First-principles data

Within r2SCAN meta-GGA, tetragonal Ba2SnPbO6 in I4/m is found to have a calculated VBM–CBM gap of 0.6 eV.
orthorhombic CsI3(001) in Pnma (15.7 Å film) was studied in MS2, where its calculated VBM–CBM gap equals 2.3 eV. When bulk CsI3 (Pnma) is measured, the band gap is 1.79 eV (single crystal).
A nanosheet of 1T-PtSe2 (2 layers) was studied in optB88-vdW, where its calculated VBM–CBM gap equals 0.4 eV. When PtSe2 (1T monolayer, P-3m1) is measured, the band gap is 2.0 eV (monolayer, film, 77 K, scanning tunnelling spectroscopy).
monoclinic HfO2(001) in P2_1/c (7.8 Å film) was studied in HSE06@PBE, where its calculated VBM–CBM gap equals 6.1 eV. When bulk HfO2 (monoclinic, P21/c) is measured, the band gap is 5.8 eV.